DFT results

crystal; symmetry; system; method; remark; result; observed
monoclinic YScB2N4; P2/m; -; LDA; -; electronic DOS in a window of about ±0.2 eV centered on the Fermi energy 0.115 states/eV per atom; -
monoclinic PtFe; C2/m; -; PBE; -; "electronic DOS in a window of about ±0.2 eV centered on the Fermi energy 0.712 states/eV per atom; avg. Fermi velocity v_F 3.740 10⁵ m/s; spin polarization near E_F -48.94 %; maximum atom-resolved spin moment 3.002 μ_B"; PtFe (P4/mmm): ordered moment = 2.8 μB (for Fe)
Pb2SbNbO6; Pmm2; -; r2SCAN; -; "calculated density 7.413 g cm⁻³; mean NN distance 2.050 Å; unit-cell parameter a 3.959 Å; b 8.017 Å; c-axis length 5.117 Å; Sb-site bond length averaged over the 5 nearest neighbours 2.206 Å"; -
monoclinic ordered W0.5Mo0.5Si2; P2; +1.5% biaxial strain parallel to (001); r2SCAN; doubtful: the gap is so narrow that the bands may be crossed or inverted; theoretical minimum direct band gap 0.547 eV; -
double perovskite La2CrFeO6; R-3; -2% uniaxial strain parallel to [0001]; AM05; not the ground state; net spin moment 0.74 μ_B/atom; -
trigonal ordered Ti0.5Zr0.5SSe; P3m1; -; HSE06; doubtful: the step to a band edge, which was taken from another method's bands, may not hold here; theoretical electronic band gap 0.48 eV; -
trigonal Nb3CO2; P-3m1; in the unit cell of Nb3CN2; PBE; -; electronic DOS in a window of about ±0.2 eV centered on the Fermi energy 0.398 states/eV per atom; -
orthorhombic ordered Cd0.25Zn0.75S0.5Te0.5; Cmm2; -1% biaxial strain parallel to (010); PBEsol; -; "ΔE vs. the undeformed cell 1.746 meV atom⁻¹; mean in-plane stress σ_∥ (positive = tensile) -1.009 GPa"; -
hexagonal ordered Hf0.5Ti0.5Sb0.5P0.5; P-6m2; P3m1 ordering, 5% unlike pairs; PBE; -; average volume per atom 19.4 Å³ per atom; -
monoclinic ordered InAs0.25P0.25Sb0.5; Pm; -2% uniaxial strain parallel to [100]; PBE; -; "unit-cell parameter a 6.201 Å; b 4.522 Å; c-axis length 9.079 Å; calculated density 5.275 g cm⁻³; mean NN distance 2.676 Å; shortest center-to-vertex distance in the In coordination polyhedron 2.588 Å"; -
CaF2-type nickel disilicide; -; -; PBE; -; "electronic DOS in a window of about ±0.2 eV centered on the Fermi energy 0.304 states/eV per atom; avg. Fermi velocity v_F 6.913 10⁵ m/s; Voigt–Reuss–Hill shear modulus 47.33 GPa; E_VRH 128.0 GPa; C11 179.4 GPa; C12 126.1 GPa"; -
orthorhombic ordered Mg0.375Zn0.625Te; Pmm2; Pmm2 ordering, 54% unlike pairs; r2SCAN; -; electron effective mass 0.15 m_e; -
orthorhombic Hf3SiO8; Immm; -; PBEsol; -; average volume per atom 11.2 Å³ per atom; -
orthorhombic IrPdGe2; Pmc2_1; -; optB88-vdW; -; formation energy from the elements -0.38 eV per atom; -
hexagonal Sb (antimony); P6_3/mmc; -; SevenNet-l3i5 (machine-learned potential); -; average volume per atom 27.4 Å³ per atom; volume = 25.11 Å³/atom (diffraction)
rhombohedral LuTeF; R-3m; -; HSE06@PBE; -; theoretical electronic band gap 1.00 eV; -
orthorhombic TiCoNi2Al2; Amm2; P = 8 GPa; r2SCAN; -; average volume per atom 11.8 Å³ per atom; -
B2NP; Cmm2; at 4 GPa; r2SCAN+D3(BJ); -; average volume per atom 11.6 Å³ per atom; -
orthorhombic Zn3SeTe2; Cmc2_1; +3% biaxial strain parallel to (001); PBE; -; "ΔE vs. the undeformed cell 13.60 meV atom⁻¹; mean in-plane stress σ_∥ (positive = tensile) 2.732 GPa"; -
monoclinic CdSnO2; P2_1/m; -; HSE06@PBE; -; theoretical minimum direct band gap 1.758 eV; -
rhombohedral YAl3O6; R3; +2.4% uniaxial strain parallel to [0001]; r2SCAN; -; average volume per atom 9.7 Å³ per atom; -
Li2O; Fm-3m; -0.8% biaxial strain in the (111) plane; MACE-MPA-0+D3(BJ) (machine-learned potential); -; average volume per atom 7.9 Å³ per atom; unstrained Li2O (Fm-3m): volume = 8.23 Å³/atom (diffraction)
rock-salt YSb; Fm-3m; -; optB86b-vdW; -; "electronic DOS in a window of about ±0.2 eV centered on the Fermi energy 0.144 states/eV per atom; Voigt–Reuss–Hill shear modulus 37.08 GPa; E_VRH 93.18 GPa; C11 159.3 GPa; C12 15.99 GPa; C44 23.06 GPa"; -
rhombohedral W3Mo3Co7; R3m; -; PET-OMat-S (machine-learned potential); -; lowest ω_opt(Γ) (< 0 if imaginary) 81.30 cm^-1; -
Cd3GeS4; R3m; -; r2SCAN; -; electronic DOS in a window of about ±0.2 eV centered on the Fermi energy 0.068 states/eV per atom; -
4H-zinc sulphide; P6_3mc; relaxed from P63mc polymorph 2; PET-OMat-S+D3(BJ) (machine-learned potential); -; average volume per atom 19.5 Å³ per atom; volume = 19.81 Å³/atom (4-layer polytype, diffraction)
rock salt potassium chloride; -; P = 4 GPa; r2SCAN; -; "unit-cell parameter a 5.994 Å; calculated density 2.299 g cm⁻³; mean NN distance 2.997 Å; shortest center-to-vertex distance in the Cl coordination polyhedron 2.997 Å; maximum distance from Cl to its first-shell neighbors 2.997 Å; relative volume change -13.40 %"; "KCl (Fm-3m) at ambient pressure: density = 1.988 g/cm³ (directly measured bulk density); KCl (sylvite, Fm-3m) at ambient pressure: a = 6.293 Å"
monoclinic Li4Co3OF8; Cm; +1% biaxial strain parallel to (100); PBEsol; -; average volume per atom 9.4 Å³ per atom; -
hexagonal Ti3Cr7Si6; P-62m; -; PBE; -; net spin moment 0.37 μ_B/atom; -
delafossite copper gallium oxide; -; -; AM05; -; average volume per atom 11.0 Å³ per atom; volume = 11.32 Å³/atom (diffraction)
SbAlPAs; P3m1; -; r2SCAN; -; average volume per atom 27.6 Å³ per atom; -
InFe2GaO6; P-3m1; -1.5% biaxial strain in the (10-10) plane; PBE; -; net spin moment 0.53 μ_B/atom; -